DFT results

Task: estimate the DFT (r2SCAN) result for monoclinic RbKAuAs [P2₁/m, monoclinic].
Answer: d_min(Rb–first shell) 3.494 Å and maximum first-shell bond length around rubidium 4.313 Å

Q: What does r²SCAN+SOC give for tetragonal RePt₈ [I4/mmm, tetragonal]?
A: The computed electronic band gap is 0.00 eV.

Task: estimate the PET-OMAD-S (machine-learned potential) result for rhombohedral BaCdBiBr [R-3m, rhombohedral].
Answer: bulk modulus B 30 GPa

Q: What does DFT (PBEsol) give for monoclinic Ti₂Ge₂O₇ [C2/m, monoclinic]?
A: The volume is 11.8 Å^3/atom.

Task: estimate the DFT (PBEsol) result for tetragonal Hf₂RuNi [P4/mmm, tetragonal].
Answer: DOS near EF (about ±0.2 eV) 0.697 states/eV per atom, mean Fermi velocity ⟨vF⟩ 4.083 10⁵ m/s, arithmetic mean of the Voigt and Reuss shear moduli 70.11 GPa, Young's modulus (Voigt–Reuss–Hill average) 186.7 GPa, elastic stiffness c11 305.2 GPa and elastic stiffness c12 125.8 GPa

Q: What does PET-OMat-S (machine-learned potential) give for rock-salt gallium(II) telluride?
A: The volume is 26.0 Å^3/atom.
In the lab, GaTe (C2/m) shows a volume of 29.94 Å³/atom (diffraction).

Task: estimate the DFT (PBEsol) result for hexagonal vanadium diboride (shear strain of +3% between the [0001] and [1-100] directions).
Answer: frequency of the lowest Γ-point optical mode (negative values denote imaginary frequencies) 458.0 cm^-1

Task: estimate the DFT (r2SCAN) result for low-pressure magnesium boron nitride.
Answer: frequency of the lowest Γ-point optical mode (negative values denote imaginary frequencies) 53.59 cm^-1

Q: What does DFT (r2SCAN) give for SrSb2Sc2O7 [R32] (remark: without LO-TO splitting)?
A: The highest optical phonon frequency at Γ is 811 cm^-1.

Task: estimate the r²SCAN+SOC result for orthorhombic CrGa [Cmcm, orthorhombic].
Answer: computed electronic band gap 0.00 eV

Task: estimate the PET-OMat-S (machine-learned potential) result for triclinic Sr₃CaN₄H₂ [P1, triclinic].
Answer: transverse wave speed cT in a polycrystalline solid 2.599 km/s and Debye temperature (elastic) 332.3 K

Q: What does B1WC give for orthorhombic Mg₂HgZnTe₄ [Pmm2, orthorhombic]?
A: The computed electronic band gap is 1.89 eV.

Task: estimate the rev-vdW-DF2 result for TaWS3Te [P3m1].
Answer: DOS near EF (about ±0.2 eV) 0.454 states/eV per atom

Q: What does PET-MAD-S 1.6 (machine-learned potential) give for tetragonal TiLi [P4/nmm, tetragonal]?
A: The volume is 18.6 Å^3/atom.

Task: estimate the RPA@r²SCAN result for monoclinic cesium nitrite [Cm, monoclinic].
Answer: enthalpy of formation -0.97 eV/atom
Measurements on CsNO2 (cubic, Pm-3m) find a formation enthalpy of -0.9571 eV/atom (298 K).

Task: estimate the SOGGA result for tetragonal Li₂RbPS₄ [I-42m, tetragonal] (remark: without LO-TO splitting).
Answer: highest optical phonon frequency at Γ 538 cm^-1